Task: estimate the HSE03 result for Co₂Pt₂Ni₃ [C2/m] (uniaxial strain ∥ [010]: +0.8%).
Answer: density of states within about 0.2 eV of the Fermi energy 0.353 states/eV per atom, spin polarization near E_F -34.15 %, maximum local spin moment 2.295 Bohr magnetons, energy relative to the unstrained structure 7.485 meV atom⁻¹ and longitudinal stress in uniaxial tension (+) or compression (−) -3.847 GPa

Q: What does HSE06 give for FeCSi [C2/m] (spins alternating (010) planes)?
A: The maximum local spin moment is 1.672 Bohr magnetons.

Q: What does PET-OMAD-S (machine-learned potential) give for NbCu₃ [Fm3̄m]?
A: The K_0 is 165 GPa.

Q: What does r²SCAN give for Mn5Co6Ge [Immm] (+2% uniaxial strain along [001], other dimensions held)?
A: The calculated bandgap energy is 0.00 eV.

Q: What does HSE06+D3 give for BrI [Cmcm] (-3% equibiaxial strain in (001))?
A: The cell volume per atom is 40.3 Å^3/atom.

Q: What does r²SCAN give for Hf₂Ir₃CuSi₄ [P4̄m2]?
A: The calculated density is 12.05 g/cm3, the nearest-neighbor distance averaged over all atoms is 2.463 angstrom, the a is 3.809 angstrom, the unit-cell edge length c is 10.53 angstrom and the mean distance between the hafnium site and the 16 closest atoms is 3.099 angstrom.

Q: What does LDA give for hafnium ditelluride [P6₃mc]?
A: The formation energy from the elements is -0.81 eV/atom.

Q: What does r²SCAN give for Au5In2 [Cccm]?
A: The cell volume per atom is 19.2 Å^3/atom.

Task: estimate the MACE-MPA-0 (machine-learned potential) result for Eu₄La₄Sb₃As [Amm2].
Answer: formation energy from the elements -0.91 eV/atom

Task: estimate the MACE-MPA-0 (machine-learned potential) result for Ba₂PtNiSb₂ [P6̄m2].
Answer: formation energy from the elements -0.77 eV/atom

Task: estimate the PBEsol0 result for Li2CuBiS4 [I-42m].
Answer: calculated E_g^dir 1.290 eV

Q: What does OFR2 give for SnSTe [Pmna] (remark: doubtful: a label or description may not fit the structure that was computed)?
A: The density of states within about 0.4 eV of the Fermi energy is 0.184 states/eV per atom.

Q: What does r²SCAN give for galena (lead sulfide) (-0.5% equibiaxial strain in (110))?
A: The cell volume per atom is 26.5 Å^3/atom.
In experiments on unstrained PbS (Fm-3m), the volume is 26.15 Å³/atom (diffraction).

Task: estimate the SevenNet-0 (machine-learned potential) result for NaLi₂InF₆ [R3].
Answer: min. optical phonon freq. at Γ (imag. as negative) 83.54 cm^-1

Q: What does EAM (force field) give for FeCoPd₂ [P3m1]?
A: The Hill-averaged shear modulus G_H is 53.47 GPa, the E_VRH is 145.6 GPa, the elastic modulus C11 is 261.1 GPa, the elastic modulus C12 is 161.6 GPa, the elastic modulus C13 is 117.1 GPa and the elastic modulus C33 is 266.1 GPa.

Q: What does HSE06 give for CaTiP₂O₈ [C2/m]?
A: The calculated bandgap energy is 4.08 eV.

Q: What does HSEsol give for AlB2-type chromium diboride [P6/mmm]?
A: The calculated bandgap energy is 0.00 eV.
In the lab, it shows a band gap of 0 eV (a metal, no gap).

Q: What does r²SCAN+D3(BJ) give for Sr₃Ta₂TiO₉ [P3̄m1]?
A: The cell volume per atom is 12.7 Å^3/atom.

Q: What does HSE06+D3 give for P [R-3m] (at 2 GPa)?
A: The (V − V_0)/V_0 is -21.12 %.

Task: estimate the BLYP result for Ti₅NbCo₆ [Immm].
Answer: formation energy from the elements -0.36 eV/atom

Q: What does r²SCAN+rVV10 give for Mn₆C₂O [P4₂/mnm]?
A: The cell volume per atom is 10.9 Å^3/atom.

Task: estimate the PBEsol+D3(BJ) result for C₁₈H₁₄O₂S₂ [P1̄] (at a pressure of 2 GPa).
Answer: calculated E_g^dir 0.992 eV

Task: estimate the PBEsol result for Mn₂CoPtNi₂ [P4mm].
Answer: calculated density 11.22 g/cm3, nearest-neighbor distance averaged over all atoms 2.443 angstrom, a 2.886 angstrom, unit-cell edge length c 8.554 angstrom and mean distance between the manganese site and the 12 closest atoms 2.580 angstrom

Q: What does GFN1-xTB (tight binding) give for Ti3MoC3N [R3m] (-2.25% biaxial strain in the (10-10) plane)?
A: The energy relative to the unstrained structure is 12.02 meV atom⁻¹ and the average in-plane stress (σ_xx + σ_yy)/2 (tensile > 0) is -9.113 GPa.